{"formula": "CoNiGe2", "sg": "P4/mmm, #123", "xc": "DFT (PBEsol)", "Drude plasma energy (along c) [eV]": 5.733, "resistivity times mean free path, ρλ (mean over directions) [10⁻¹⁶ Ω m²]": 8.398, "resistivity times mean free path, ρλ (in the basal plane) [10⁻¹⁶ Ω m²]": 9.133, "resistivity times mean free path, ρλ (along c) [10⁻¹⁶ Ω m²]": 7.232}
{"formula": "NaCl-type strontium monotelluride", "xc": "DFT (PBEsol)", "volume [Å³ per atom]": 36.2}
{"formula": "rock-salt lithium chloride", "sg": "Fm-3m, #225", "case": "at 6 GPa", "observed": "LiCl (Fm-3m) at ambient pressure: volume = 17.00 Å³/atom (diffraction)", "xc": "PET-MAD-S 1.6+D3(BJ) (machine-learned potential)", "volume [Å³ per atom]": 14.3}
{"formula": "B2 RuAl", "sg": "Pm-3m", "xc": "r2SCAN meta-GGA", "density of states within about 0.2 eV of the Fermi level [states/eV per atom]": 0.758, "mean Fermi velocity [10⁵ m/s]": 5.806, "Drude plasma energy (mean over directions) [eV]": 8.025, "resistivity times mean free path, ρλ (mean over directions) [10⁻¹⁶ Ω m²]": 5.553}
{"formula": "vanadium metal", "sg": "Im-3m, #229", "case": "+1% biaxial strain in the (001) plane", "xc": "r2SCAN meta-GGA", "resistivity times mean free path, ρλ (in the basal plane) [10⁻¹⁶ Ω m²]": 3.630, "resistivity times mean free path, ρλ (along c) [10⁻¹⁶ Ω m²]": 3.483, "energy relative to the unstrained cell [meV/atom]": 1.991, "mean in-plane stress, positive in tension [GPa]": 2.500}
{"formula": "Ba2NCl", "sg": "R-3m, #166", "xc": "DFT-LDA", "computed smallest direct gap [eV]": 0.943}
{"formula": "Cs2PtC2", "sg": "P-3m1, #164", "xc": "PET-OMAD-S (machine-learned potential)", "mean lattice thermal conductivity at 300 K [W/(m K)]": 4.266, "lattice thermal conductivity across the c axis at 300 K [W/(m K)]": 0.895, "lattice thermal conductivity along the c axis at 300 K [W/(m K)]": 11.01, "mean lattice thermal conductivity at 300 K with a single isotope of each element [W/(m K)]": 4.308}
{"formula": "ordered Ta0.75Nb0.25", "sg": "Fm-3m, #225", "xc": "PET-OMAD-S (machine-learned potential)", "shear modulus (Hill average) [GPa]": 22.97, "Young's modulus (Hill average) [GPa]": 65.93, "highest zone-centre vibration of the computed cell [cm⁻¹]": 183.1, "energy of mixing from Nb and Ta in the Im-3m structure [meV/atom]": 3.872, "Poisson's ratio (Hill average)": 0.435, "longitudinal speed of sound in a polycrystal [km/s]": 3.650}
{"formula": "rutile germanium(IV) oxide", "sg": "P4_2/mnm, #136", "case": "at 6 GPa", "observed": "GeO2 (P42/mnm) at ambient pressure: volume = 9.22 Å³/atom (diffraction)", "xc": "DFT (PBE)", "volume [Å³ per atom]": 9.5}
{"formula": "ordered Ga0.5Al0.5P", "sg": "P-4m2, #115", "xc": "PET-OMat-S (machine-learned potential)", "volume [Å³ per atom]": 20.9}
{"formula": "cubic potassium metatantalate", "case": "at 5 GPa", "observed": "KTaO3 (perovskite, Pm-3m) at ambient pressure: electron mass = 0.8 m_e (density-of-states, Seebeck coefficient)", "xc": "DFT (PBE)", "mean electron effective mass [electron masses]": 0.40}
{"formula": "GaAl2P2N", "sg": "Cm, #8", "xc": "DFT (PBEsol)", "lowest optical phonon at the zone centre (negative if imaginary) [cm⁻¹]": 116.5, "mean lattice thermal conductivity at 300 K [W/(m K)]": 32.23, "mean lattice thermal conductivity at 300 K with a single isotope of each element [W/(m K)]": 32.92}